Al3InS8Sr2 [No. 6] was studied in WC (remark: doubtful), where its effective mass of electrons equals 1.20 mₑ.
The (001) facet of InN2Sc [No. 141] (9.1-Å-thick slab) was studied in PBEsol, where its surface formation energy equals 1.10 J/m2.
A neutral lithium interstitial defect in O8ScTa2Y [No. 3] (vs. pure elements, 24 atoms/cell) was studied in r²SCAN, where its ΔEf equals 0.78 eV.
Within PBEsol, BrIKRb [No. 160] is found to have a computed largest Eg near the Fermi energy of 4.058 eV and a computed E_LUMO − E_HOMO of 4.058 eV.
Within LDA, a 2D sheet of Ge2SSe [No. 11] (4L) (remark: doubtful) is found to have an effective mass of electrons of 0.40 mₑ.
Within HSEsol, a neutral scandium vacancy defect (site 1 of 2) in cubic O3Sc2 [No. 206] (supercell size: 40 atoms) is found to have a computed largest Eg near the Fermi energy of 4.364 eV, a computed E_LUMO − E_HOMO of 0.434 eV, a cell spin magnetic moment of 3 μ_B and a largest atomic spin magnetic moment of 0.675 μ_B. Experimentally, undoped O3Sc2 (Ia-3) has a band gap of 6.3 eV.
Within LDA, the (110) surface of MgO [Fm-3m] (11.9 Å film) is found to have an EA of 2.85 eV. Measurements on MgO (Fm-3m) find an electron affinity of 1 eV.
The (001) facet of HfO4Ti [No. 13] (10.2-Å-thick slab) was studied in PBE, where its average nearest-neighbor distance ⟨dNN⟩ equals 1.951 Å, its z_max − z_min of the slab's atomic positions equals 8.671 Å and its shortest nearest-neighbor distance equals 1.843 Å.